* Co3NiB4 (Pm): r2SCAN volume 7.7 A^3/atom
* Cu2TlSe2 (No. 139): r2SCAN volume 21.3 A^3/atom
* Os3VB8 (No. 194): r2SCAN volume 8.8 A^3/atom
* NaTaSi2N4 (P63/mmc): r2SCAN volume 10.5 A^3/atom
* CdBaO2 (No. 62): HSE06 volume 16.9 A^3/atom [expt.: volume = 16.86 Å³/atom (diffraction)]
* MoAlLuO6 (No. 33): r²SCAN+U volume 10.7 A^3/atom
* MnSi6C5N2 (No. 119): r2SCAN volume 10.4 A^3/atom
* Ba2Sr2AsPH2 (P21/m): r²SCAN+rVV10 volume 26.9 A^3/atom
* β-CdCs2I4, no spin: r²SCAN+rVV10 volume 47.9 A^3/atom [expt.: CdCs2I4 (P21/m): volume = 48.66 Å³/atom (295 K, diffraction)]
* GaBeNi2 (No. 123): r2SCAN volume 10.3 A^3/atom
* PtPdH (No. 187): r²SCAN+rVV10 volume 11.2 A^3/atom
* Nb7N8 (No. 225): r2SCAN volume 11.1 A^3/atom
* ordered Hg0.125Cd0.875S2 (No. 148): r²SCAN+rVV10 volume 21.1 A^3/atom
* W2ScB6 (No. 166): r2SCAN volume 9.0 A^3/atom
* MoSi2N4 (P63/mmc): r2SCAN volume 10.4 A^3/atom
* Sn2Ge (No. 138): r2SCAN volume 31.9 A^3/atom